| Crystal | Symmetry | Case | Theory | Remark | Result | expt. |
|---|---|---|---|---|---|---|
| tetragonal MgTiGa2 intermetallic | P4/mmm, No. 123 | - | r2SCAN | - | second-order elastic constant C13 58.47 GPa; second-order elastic constant C33 181.9 GPa; second-order elastic constant C44 68.20 GPa; ν_VRH 0.208; longitudinal sound velocity vl (polycrystalline) 5.820 km/s; polycrystalline transverse sound velocity 3.532 km/s | - |
| cubic WSi (tungsten silicide) | P213, No. 198 | - | revTPSS | - | mean atomic volume 14.3 Å3/atom | - |
| cubic O4 Pb1 Si1 | F-43m, No. 216 | - | SevenNet-l3i5 (machine-learned potential) | without LO-TO splitting | ω_max(Γ) 978 cm⁻¹ | - |
| Ag4Au4Al | Cm | +2% biaxial strain in the (001) plane | EAM (force field) | - | strain energy 3.211 meV per atom; mean biaxial stress (tension positive) 1.406 GPa | - |
| Ge4SSe2Te | I-4m2 | - | WC | doubtful: it includes the strain energy of another functional's geometry | formation energy per atom -0.18 eV atom⁻¹ | - |
| Ni7Pd2 | P-62m | - | HSE06 | doubtful: the cell isn't fully relaxed | mean atomic volume 12.8 Å3/atom | - |
| triclinic La4ScGa3O12 (lanthanum scandium gallium oxide) | P-1, No. 2 | at the lattice parameters of La4AlGa3O12 | B1WC | - | theoretical lowest direct band-gap energy E_dir 6.203 eV | - |
| hexagonal U2Ni3Al intermetallic | P63/mmc, No. 194 | +2.4% axial strain in the [11-20] direction | PBEsol | - | mean density of states in a window of roughly ±0.4 eV centred on EF 1.783 states/eV per atom; degree of spin polarisation around EF 19.48 %; largest on-site spin moment 0.910 μB; strain energy 3.420 meV per atom; uniaxial tensile stress (negative in compression) 2.956 GPa | - |
| trigonal SnW2S8 (tin tungsten sulfide) | P-3m1, No. 164 | - | SOGGA | - | mean density of states in a window of roughly ±0.4 eV centred on EF 0.489 states/eV per atom | - |
| cubic MgHfPb2O6 (magnesium hafnium lead oxide) | F-43m, No. 216 | - | DD-RSH-CAM | - | strong-absorption onset (α = 10 μm⁻¹) 4.891 eV; reflectivity R(λ = 589 nm) 13.36 %; refractive index at a wavelength of 589 nm 2.152; extinction coefficient κ (λ = 589 nm) 0.000; refractive index at a wavelength of 193 nm 2.622; extinction coefficient κ (λ = 193 nm) 0.854 | - |
| Ca8InN4 | R-3m | - | PBEsol | doubtful: the average over energy may be far from the value at the Fermi level itself, and can even change the other way | mean density of states in a window of roughly ±0.4 eV centred on EF 0.393 states/eV per atom | - |
| beta-Cr2N | P-31m | -2.4% uniaxial strain along [0001] | rMS-RPBEl | - | mean atomic volume 9.5 Å3/atom | unstrained Cr2N (P-31m): volume 9.97 Å³/atom (diffraction) |
| cubic Sc3InO (scandium indium oxide) | Pm-3m, No. 221 | +1.5% axial strain in the [111] direction | OFR2 | - | mean atomic volume 17.3 Å3/atom | - |
| rhombohedral O1 Sc1 Si1 | R-3m, No. 166 | - | MACE-MPA-0 (machine-learned potential) | without LO-TO splitting | ω_max(Γ) 358 cm⁻¹ | - |
| rhombohedral Mg2AlTaO6 (magnesium aluminum tantalum oxide) | R3, No. 146 | - | r2SCAN | - | direction-averaged hole mass mh (harmonic mean) 1.723 m_0; modulus of rigidity (Hill average) 115.1 GPa; aggregate Young's modulus Y (VRH) 290.5 GPa; second-order elastic constant C11 372.8 GPa; second-order elastic constant C12 136.9 GPa | - |
| tetragonal WMn2Ge (tungsten manganese germanide) | P4/mmm, No. 123 | (001) in-plane biaxial strain of +2.25%, no out-of-plane cell relaxation | PBEsol | - | mean density of states in a window of roughly ±0.2 eV centred on EF 0.483 states/eV per atom; Fermi-surface average of vF 3.182 10⁵ m/s; strain energy 22.27 meV per atom; mean biaxial stress (tension positive) 12.27 GPa | - |
| monoclinic ordered SnSSe0.5Te0.5 | P21/m, No. 11 | - | PBEsol | - | mean atomic volume 25.9 Å3/atom | - |
| C6H18B3Cl6N3Pb3 | R3c | - | TM | - | electron band mass 1.05 m_0 | - |
| triclinic C28H12F4N4O2S2 | P-1, No. 2 | at a pressure of 1 GPa | LDA | doubtful: the gap is so narrow that the bands may be inverted | direction-averaged hole mass mh (harmonic mean) 1.419 m_0 | - |
| tetragonal C1 Hf4 N1 O2 | P4/mmm, No. 123 | - | mTASK | - | mean density of states in a window of roughly ±0.4 eV centred on EF 0.314 states/eV per atom | - |
| orthorhombic TiZr2C2 (titanium zirconium carbide) | Immm, No. 71 | (001)-plane biaxial strain: +3% | HSE12 | - | mean atomic volume 14.9 Å3/atom | - |
| rhombohedral Hf2MnNi3 intermetallic | R-3m, No. 166 | - | r2SCAN | - | formation energy per atom -0.42 eV atom⁻¹ | - |
| trigonal Ca1 O6 Se1 Ti1 | P312, No. 149 | - | HSE06 | - | electron band mass 0.74 m_0 | - |
| rhombohedral RbIn2TiCl6 (rubidium indium titanium chloride) | R3, No. 146 | (0001)-plane biaxial strain: -0.75% | HSE06 | doubtful: the run may have ended in a false, metastable or unconverged electronic or spin state | largest on-site spin moment 0.941 μB | - |